crystal	symmetry	experimental value	functional	density of states within about 0.2 eV of the Fermi energy [states/eV per atom]	mean carrier speed at the Fermi energy [10⁵ m/s]	spin polarization P close to the Fermi level [%]	maximum atom-resolved spin moment [Bohr magnetons]
Co2FeSi	Fm-3m	ordered moment 2.6 μB (L2_1 full Heusler, for Fe, 300 K, XMCD at L2)	MGGAC	0.168	9.347	66.56	3.128